{"compound": "hexagonal FeGe", "space_group": "P6/mmm", "system": "uniaxial strain ε = +1.6% along [11-20]", "method": "PBEsol", "average volume per atom [Å³ per atom]": 14.0, "lab value": "unstrained FeGe (P213): volume = 12.89 Å³/atom (diffraction)"}
{"compound": "Hf3Sn2O10", "space_group": "R-3m", "method": "PET-OMat-S (machine-learned potential)", "average volume per atom [Å³ per atom]": 11.1}
{"compound": "zinc-blende SrO", "space_group": "F-43m", "method": "AM05", "average volume per atom [Å³ per atom]": 21.5, "lab value": "SrO (Fm-3m): volume = 17.01 Å³/atom (diffraction)"}
{"compound": "CO2", "space_group": "P4_2/mnm", "method": "SevenNet-l3i5+D3(BJ) (machine-learned potential)", "average volume per atom [Å³ per atom]": 14.3, "lab value": "CO2 (Pa-3): volume = 14.82 Å³/atom (150 K, diffraction)"}